Calculated properties

Task: estimate the r2SCAN result for Cd2Hg6S5Se3 (P3m1).
Answer: atomic volume 27 Å3/atom

Task: estimate the r2SCAN result for In$_{2}$GaAs$_{3}$ (P-4m2, no. 115).
Answer: atomic volume 27 Å3/atom

Task: estimate the PBEsol result for MnRh5Cu2 (I4/mmm) (+1.6% biaxial strain in the (100) plane).
Answer: atomic volume 13 Å3/atom

Task: estimate the r2SCAN+rVV10 result for MgSc$_{2}$O (R-3m, no. 166).
Answer: atomic volume 17 Å3/atom

Task: estimate the r2SCAN result for Cr2B (Fddd) (+4.5% uniaxial strain along [100]).
Answer: atomic volume 9 Å3/atom
In the lab, unstrained Cr2B (I4/mcm) shows a volume of 9.67 Å³/atom (diffraction).

Task: estimate the PBEsol result for Y$_{2}$Hf$_{3}$TiRh$_{6}$ (I4mm, no. 107).
Answer: atomic volume 18 Å3/atom

Q: What does PBEsol give for CoCu$_{7}$ (P2/m, no. 10)?
A: The atomic volume is 11 Å3/atom.

Q: What does CHGNet 0.3.0 (machine-learned potential) give for Ga$_{3}$AlPAs$_{3}$ (P3m1, no. 156) (under biaxial strain of -1% in the (10-10) plane)?
A: The atomic volume is 23 Å3/atom.

Task: estimate the PET-MAD-S 1.6+D3(BJ) (machine-learned potential) result for Zn$_{2}$Ga$_{2}$S$_{2}$Se$_{3}$ (P-3m1, no. 164).
Answer: atomic volume 21 Å3/atom

Q: What does PBEsol give for CsMg2Be2As3 (Pmmm)?
A: The atomic volume is 23 Å3/atom.

Q: What does r2SCAN+rVV10 give for Ge2Sn2TeSSe2 (Cm) (under 0.5 GPa pressure)?
A: The atomic volume is 26 Å3/atom.

Q: What does PBEsol give for TiRhCo2 (P4/mmm)?
A: The atomic volume is 12 Å3/atom.